{"formula": "ZnAl2Se4", "sg": "R-3m", "case": "+1% biaxial strain in the (0001) plane", "xc": "HSE06+D3", "calculated smallest direct gap [eV]": 2.077, "hole mass (harmonic mean over directions) [m_e]": 0.677, "energy relative to the unstrained cell [meV/atom]": 1.789, "mean in-plane stress, positive in tension [GPa]": 1.264, "expt.": "ZnAl2Se4 (I-4): band gap = 3.52 eV (at 13 K, by optical spectroscopy, on a single crystal)"}
{"formula": "NiCdC6N6", "sg": "Fm-3m", "xc": "HSE06", "calculated smallest direct gap [eV]": 5.324}
{"formula": "C3Si", "sg": "Pmma", "case": "+4.5% biaxial strain in the (001) plane", "xc": "HSE06", "calculated smallest direct gap [eV]": 1.655, "energy relative to the unstrained cell [meV/atom]": 60.12, "mean in-plane stress, positive in tension [GPa]": 25.31}
{"formula": "BaZrPbO₅", "sg": "No. 15", "case": "ε_biax = -1% in the (100) plane", "xc": "HSE06", "calculated smallest direct gap [eV]": 2.877, "energy relative to the unstrained cell [meV/atom]": 2.177, "mean in-plane stress, positive in tension [GPa]": -2.220}
{"formula": "GaSeBr₇", "sg": "No. 7", "case": "under uniaxial strain of +2% in the [100] direction", "xc": "GW (G0W0@PBEsol)", "calculated smallest direct gap [eV]": 3.833}
{"formula": "Sn₃ZrS₄Se₄", "sg": "No. 10", "xc": "evGW0@r²SCAN", "calculated smallest direct gap [eV]": 1.571}
{"formula": "AgAlSiO₄", "sg": "No. 82", "case": "lattice fixed to that of AgAlGeO₄", "xc": "PBEsol", "calculated smallest direct gap [eV]": 1.649}
{"formula": "Fr₉Bi₂Sb", "sg": "No. 71", "case": "(010) plane strained biaxially by -2.25%, remaining dimensions unchanged", "xc": "HISS+SOC", "remark": "doubtful: the gap is so narrow that the bands may be crossed or inverted", "calculated smallest direct gap [eV]": 0.315}
{"formula": "LaYO₃", "sg": "No. 148", "xc": "DD-r²SCANH", "calculated smallest direct gap [eV]": 6.813}
{"formula": "orthorhombic-II HfO₂", "xc": "HSE06", "calculated smallest direct gap [eV]": 4.931, "median energy of the optical transitions [eV]": 10.55, "expt.": "HfO2 (monoclinic, P21/c): smallest direct gap = 5.61 eV (powder, 300 K, diffuse reflectance)"}
{"formula": "CaAl2S4", "sg": "I422", "xc": "r2SCAN", "calculated smallest direct gap [eV]": 4.199, "expt.": "CaAl2S4 (Fddd): band gap = 4.63 eV (single crystal, 300 K, optical energy gap)"}
{"formula": "FrK₂Ag₃Sb₂", "sg": "No. 166", "case": "lattice fixed to that of FrRb₂Ag₃Sb₂", "xc": "PBEsol", "calculated smallest direct gap [eV]": 1.140}